Crystal	Space group	Case	Method	Volume per atom [A^3/atom]	measured
2H-SnS2	P-3m1	-	vdW-DF-cx	23	-
Rb4Ba4TiNb2WO15(O2)	P1	-	r²SCAN	18	-
ordered Hg0.25Zn0.75S	P-43m	-	r²SCAN+rVV10	21	-
barium scandium oxide BaScO3	Pm-3m	-	r²SCAN	15	-
Mn3Al	I4/mmm	-	r²SCAN	13	-
HfNb31Ge15B	Cm	-	r²SCAN	17	-
Li8Cd4InSn2SbTe16	Pm	-	r²SCAN+rVV10	33	-
In2Te2Se	Imm2	-	r²SCAN+rVV10	34	-
TlGdW2O8	I-4	-	r²SCAN	15	-
intermetallic PrAu2Al2	P4/nmm	-	r²SCAN	20	-
Ca6La5InGa18O6S36	P1	-	HSE	22	-
intermetallic Ca3Ni3Au2	R-3m	-	r²SCAN	19	-
YPdAl	Pnma	-	r²SCAN	20	-
Hf7Ti2Ge2N8	P-6m2	-	r²SCAN	12	-
NaCu5S3	Cmcm	-	r²SCAN	17	-
ytterbium rhodium germanide YbRh2Ge2	P4/nmm	-	GGA-PBEsol	17	-
Ge2Sb	R-3m	non-spin-polarized	optB86b-vdW	27	-
Cs3GdSc2O6	P63/mcm	-	r²SCANh	17	-
YZr2O5Cl	P21/c	-	r²SCAN+rVV10	14	-
tin tungsten oxide SnWO4	P2_1/c	-	r²SCAN	15	SnWO4 (Pnna): volume = 13.65 Å³/atom (diffraction)
KTi5TaSi10As2	Imm2	-	r²SCAN	16	-
manganese cobalt boride Mn3Co20B6	Fm-3m	-	r²SCAN	10	-
intermetallic Pt27Cu5	P4/mmm	-	r²SCAN	15	-
Au2InGaAlSn	P-4m2	-	r²SCAN	21	-
nickel titanium telluride NiTi2Te4	C2/m	-	r²SCAN	27	-
Ca3Nb4O12F2	C2/c	-	r²SCAN	13	Ca3Nb4O12F2 (P4332): volume = 13.59 Å³/atom (diffraction)
calcium manganese chromium oxide CaMnCrO4	Pc	-	r²SCAN+U	10	-
barium lanthanum boride Ba3LaB24	Im-3m	-	r²SCAN	11	-
Li2Ca2Sn2Te5	P-3m1	-	r²SCAN+rVV10	30	-
Cs2BiGaGeSe3	P-1	-	GGA-PBEsol	35	-
BaBe2As2	I4/mcm	-	r²SCAN+rVV10	23	-
zirconium tantalum nitride Zr3Ta2N4	P6_3/mmc	-	r²SCAN	12	-